formula	symmetry	system	experiment	functional	remark	result
Pt4Ga3Ge4	P6_3mc, #186	-	-	LDA	-	formation enthalpy -0.48 eV atom⁻¹
LiCuZn4Al2O8	Pm, #6	-	-	r²SCAN	-	formation enthalpy -2.07 eV atom⁻¹
(118)-oriented K3Sr2Ca2Bi3F20 surface	I4_1/amd, #141	-	-	r²SCAN	-	surface energy γ 0.37 J m⁻²
In2SiO5	P-1, #2	-	-	HSE06	-	theoretical smallest direct gap 4.25 eV; theoretical fundamental gap including spin–orbit effects 4.17 eV
BeHgSi2As4	I-4, #82	-	-	r2SCAN+rVV10	-	ρ 5.55 g cm⁻³; ΔE vs. competing phases 55 meV per atom; atomization energy per atom 3.45 eV atom⁻¹
ordered In1.5Ga0.5O3	Ia-3, #206	-	-	r2SCAN+rVV10	-	net magnetic moment μ 0.00 μ_B/atom
(010)-oriented LiPr2Ni2 surface	Cmmm, #65	-	-	RPBE	on the Li side of (010), next to Li, Ni and Pr	dissociation barrier of adsorbed N2 (RPBE) 0.56 eV; RPBE dissociative adsorption energy of N2 (adjacent fragments) -1.73 eV
Hf4AsN4Te	P-6m2, #187	-	-	r2SCAN, from the Fermi surface	-	average unscreened plasma frequency 2.72 eV
Li4CuGa2SbS8	P-42m, #111	-	-	PBE0	-	ρ 3.13 g cm⁻³; ΔE vs. competing phases 21 meV per atom
(100)-oriented Sc2NiSi6 surface	Cmmm, #65	NSP calculation	-	r²SCAN	-	work function Φ 4.39 eV
Sr3W2O9	C2/c, #15	-	-	HSE06	-	Nv*K* (electrons, HSE06) 0.9; HSE06 conduction-band effective mass in the light-mass direction 1.06 m_0; HSE06 electron effective mass along the heaviest direction 2.24 m_0; smallest HSE06 direct gap between the first and second conduction bands near the band edge 0.00 eV; assured HSE06 conduction-band complexity factor 0.9; assured HSE06 electron DOS effective mass 1.28 m_0
Ta3C2N	Immm, #71	-	-	r²SCAN	-	bulk modulus B0 332 GPa
(001)-oriented Li3BiMg2O6 surface	C2/m, #12	-	-	r2SCAN+rVV10	-	surface energy γ 1.10 J m⁻²
NbGeSb	Pnma, #62	-	-	r²SCAN	-	net magnetic moment μ 0.00 μ_B/atom
(100)-oriented Lu2InSi2 surface	Pbam, #55	-	-	r²SCAN	-	surface energy γ 1.02 J m⁻²
LaPd5Hg2	I4/mmm	(112) surface	-	r²SCAN	-	work function Φ 3.88 eV
Cu13Ta6Nb6O36	C2/m	-	-	r²SCAN	-	bulk modulus B0 76 GPa
Ag21Hg3Si7BO32	R3, #146	-	-	r²SCAN	-	formation enthalpy -1.18 eV atom⁻¹
Cs2La6Ge5Se7	P1, #1	-	-	r²SCAN	-	formation enthalpy -1.53 eV atom⁻¹
(01-12)-oriented ZnNiF6 surface	R-3, #148	-	-	r2SCAN+rVV10	-	semilocal IP 10.21 eV; E_vac − E_CBM (semilocal DFT) 8.31 eV
CsBa2Sr2Ca2H5S4	I4/mmm, #139	-	-	PBEsol ΔSCF, scaled to measurement	-	estimated position of the lowest-energy 4f–5d absorption of trivalent cerium 2.26 eV
Na3NiHfV3O12	Ia-3, #206	-	-	r²SCAN	-	OER overpotential 1.06 V; ΔG(OH* → O*) 2.29 eV; OH* binding free energy ΔG_OH 0.74 eV; distance of the descriptor ΔG(*O) − ΔG(*OH) from 1.6 eV 0.69 eV
Ta2O5 (tantala)	C2/m, #12	-	Ta2O5 (β, orthorhombic): formation enthalpy = -2045.3 kJ/mol	HSE06	-	formation enthalpy -2.83 eV atom⁻¹
ScHf2N	C222_1, #20	-	-	r²SCAN	-	bulk modulus B0 131 GPa